Simulation summary

* Ba3MgNb2O9 [P-3m1]: HSE06@PBE theoretical bandgap 4.65 eV
* NaO3F [P213]: PBE0@PBE theoretical bandgap 6.17 eV
* brucite (MgH2O2), [0001]–[1-100] shear strain: +4.5%: HSE06@PBE theoretical bandgap 6.34 eV
* Ti2NbN3 [Immm]: vdW-DF-cx theoretical bandgap 0.00 eV
* rhombohedral BaTiO3 [R3m], -4.5% uniaxial strain along [0001], other dimensions held: GW (G₀W₀@PBEsol) theoretical bandgap 3.34 eV [experiment: unstrained BaTiO3 (perovskite, P4mm): band gap = 3.3 eV (approximate)]
* Ti2TaVO8 [Pmm2], [100]–[001] shear strain: +1.5%: DFT-PBEsol theoretical bandgap 0.00 eV
* ZrSn4S8Se2 [P3m1]: DFT (LDA) theoretical bandgap 0.48 eV
* HfPdNi2Ge2 [P4mm], [100]–[001] shear strain: +3.6%: DFT-PBE theoretical bandgap 0.00 eV
* In3GaTe3Se [Immm], ε_[100] = +2.4%, uniaxial: DFT-PBEsol theoretical bandgap 0.00 eV
* WMoS4, nanosheet: WC theoretical bandgap 1.82 eV
* MoO3-II [P21/m], -0.8% uniaxial strain along [010]: HSE06@PBE theoretical bandgap 3.50 eV [experiment: unstrained MoO3 (Pnma): optical gap = 3.05 eV (direct edge, optical spectra)]
* Zn3Ge3P4F4 [Imm2]: DFT-PBEsol theoretical bandgap 0.00 eV
* w-BN, ε_[0001] = +3%, uniaxial: non-SCC DFTB (tight binding) theoretical bandgap 7.33 eV [experiment: unstrained BN (hexagonal, P63/mmc): band gap = 6.4 eV (approximate)]
* LaAs3O8 [Cm]: HSE06@PBE theoretical bandgap 3.68 eV
* body-centered tetragonal ZnO: PBE0@PBE theoretical bandgap 3.23 eV [experiment: ZnO (phase not stated): band gap = 3.2 eV (near room temperature)]
* FeAg [R-3m], (10-10) in-plane biaxial strain of +1.6%: DFT-r2SCAN theoretical bandgap 0.00 eV
* MgZnO2 [P-4m2], +3.6% shear strain between [110] and [001]: DFT-PBEsol theoretical bandgap 1.62 eV [experiment: MgZnO2 (alloy, P63mc): band gap = 4.5 eV (film)]
* CsBiF4 [R-3m], at 3 GPa: DFT (LDA) theoretical bandgap 4.53 eV
* CsAu [Pm-3m]: LAK theoretical bandgap 1.55 eV [experiment: band gap = 2.5 eV]
* Si5GeN8 [Pm]: HSE06@PBE theoretical bandgap 5.60 eV
* Li4SiGeO6 [Cm]: DFT-PBEsol theoretical bandgap 4.16 eV
* AlN [Fm-3m], +1.2% shear strain between [001] and [110]: DFT-r2SCAN theoretical bandgap 5.32 eV [experiment: unstrained AlN (adamantine, P63mc): band gap = 6.2 eV (300 K)]
* K3HI2 [P4/mmm], on the lattice of Rb3HI2: GW (G₀W₀@PBE) theoretical bandgap 5.33 eV
* GaAlO3 [Cm], ε = +2% along [001], all other strain components zero: DFT-PBEsol theoretical bandgap 2.93 eV [experiment: GaAlO3 (alloy, R-3c): band gap = 6.45 eV (film, XPS energy-loss onset)]